r2SCAN predicts that Li₃Au₈ intermetallic [C2/m] has a volume of 16.5 Å³/atom.
SevenNet-0 (machine-learned potential) gives HfZn3Al3 [R-3m] a volume of 18.3 Å³/atom.
PBEsol gives Ga₅PNAs₂Sb [Cm] a volume of 20.4 Å³/atom.
PBEsol gives Ba4GaGe7 [P-6m2] a volume of 27.0 Å³/atom.
r2SCAN gives Sr₃SiN₃ [R3̄] a volume of 18.2 Å³/atom.
HSE06 gives SnPb₅SeTeS₄ [Pm] a volume of 28.7 Å³/atom.
HSE06 predicts that orthorhombic lead(II) chloride has a volume of 28.3 Å³/atom. In experiments on it, the volume is 25.91 Å³/atom (diffraction).
HSE06 gives Rb₂Cd₂OSe₂ [P1̄] a volume of 27.7 Å³/atom.